With DFT-LDA, we obtain for AlB2Mn2 MAB phase (parallel spin configuration) a density of states within about 0.4 eV of the Fermi level of 0.617 states/eV per atom, a largest spin moment on one atom of 0.000 μB and a spin polarisation near the Fermi level of 5.77 %. As measured, AlB2Mn2 (Cmmm) has an ordered moment of 0.71 μB (for Mn, 1.6 K, neutron powder diffraction).
Calculations on Mn5Si3 [P6_3/mcm, No. 193] (under biaxial strain of -1% in the (0001) plane) with r²SCAN yield a lattice constant a of 6.611 Å, a lattice constant c of 4.557 Å, a density of 6.912 g/cm³, a mean distance to the nearest neighbour of 2.275 Å, a shortest distance from Mn to its first shell of neighbours of 2.274 Å and a longest distance from Mn to its first shell of neighbours of 2.818 Å. In experiments on unstrained Mn5Si3 (Mn5Si3 type, P63/mcm), a = 6.91, c = 4.814 Å and the density is 6.024 g/cm³.
Calculations on monoclinic GaTe with rev-vdW-DF2 yield a hole mass (harmonic mean over directions) of 0.220 m_e. Measurements on it find a hole mass of 1.34 m_e (monoclinic).
Calculations on cooperite (PtS) (under biaxial strain of -1.5% in the (001) plane) with GGA-PBEsol yield a volume of 18.0 Å³/atom. Experiment gives unstrained PtS (P42/mmc) a volume of 18.36 Å³/atom (diffraction).
Calculations on HfAuAg4 [F-43m] (on the lattice of HfAuCu4) with r²SCAN yield a calculated band gap of 0.00 eV.
Calculations on ordered BaGeAs0.5P1.5 [C2, No. 5] (ε_[001] = +1.6%, uniaxial) with PET-OMat-S (machine-learned potential) yield a volume of 27.3 Å³/atom.
Calculations on OPrSe2V [C2/m, No. 12] (ε_biax = -1.5% in the (001) plane, all other strains zero) with GGA-PBEsol yield a net moment of 0.80 μB/atom.
With DFT-LDA, we obtain for ordered Ti2Al0.5Ga0.5 [Cmmm, No. 65] a volume of 15.6 Å³/atom.
With PET-OMat-S (machine-learned potential), we obtain for MnCo2Al [P42/mmc] a shear modulus (Hill average) of 95.34 GPa, a Young's modulus (Hill average) of 245.2 GPa, a highest zone-centre vibration of the computed cell of 383.1 cm⁻¹, an energy relative to the Fm-3m order of 35.36 meV/atom, a Poisson's ratio (Hill average) of 0.286 and a longitudinal speed of sound in a polycrystal of 6.654 km/s.
With r2SCAN+rVV10, we obtain for CrSe3Si [R-3, No. 148] (remark: doubtful) a hole mass (harmonic mean over directions) of 3.055 m_e.
Calculations on B2MgSe4 [I4/m, No. 87] with SevenNet-l3i5 (machine-learned potential) (remark: without LO-TO splitting) yield a top optical phonon of 621 cm-1.
With GGA-PBEsol, we obtain for SrAuIn [Pnma] (+2.25% biaxial strain in the (001) plane) a calculated band gap of 0.00 eV.
Calculations on ordered In0.4Ga0.6As [Cm, No. 8] with GFN1-xTB (tight binding) (remark: without LO-TO splitting) yield a top optical phonon of 258 cm-1. As measured, In0.4Ga0.6As (alloy, F-43m) has a highest zone-centre phonon of 260 cm⁻¹ (far-infrared reflectivity).
With v2-sregTM, we obtain for Au2BaMg2 [I4/mmm, No. 139] (ε_[001] = +0.75%, uniaxial) a density of states within about 0.2 eV of the Fermi level of 0.463 states/eV per atom.
Calculations on La2FeIr4Si3 [P-4m2] with mBEEF (remark: not the ground state; doubtful: it includes the strain energy of another functional's geometry) yield an energy of formation of -0.89 eV/atom.
Calculations on Co3PdPt [R3m, No. 160] (ferromagnetic configuration) with AM05 yield a calculated band gap of 0.00 eV.
With GGA-PBEsol, we obtain for BaGeO8V2 [P-3m1, No. 164] (remark: doubtful) a mean electron mass of 2.23 m_e.
Calculations on a 2D sheet of S2Zr with HSE06@PBE yield a calculated band gap of 2.26 eV.
Calculations on SrCaIrAuIn4 [P1] (+2% biaxial strain in the (001) plane) with HSE yield a density of states within about 0.4 eV of the Fermi level of 0.394 states/eV per atom.
Calculations on Al4Cu2Ni [Cmmm, No. 65] (at the lattice parameters of IrCu2Al4) with r²SCAN yield an elastic Debye temperature of 524.0 K.
With GGA-PBEsol, we obtain for NiOsPt6 [P4/mmm, No. 123] a net moment of 0.07 μB/atom.
With GGA-PBEsol, we obtain for WAu5 [P-62m] a volume of 16.6 Å³/atom.
Calculations on Mn4PbSi3Sr2 [Amm2, No. 38] with HSEsol yield a net moment of 1.48 μB/atom.
With HSEsol, we obtain for BiLa2Te [Fddd, No. 70] a density of states within about 0.4 eV of the Fermi level of 0.409 states/eV per atom.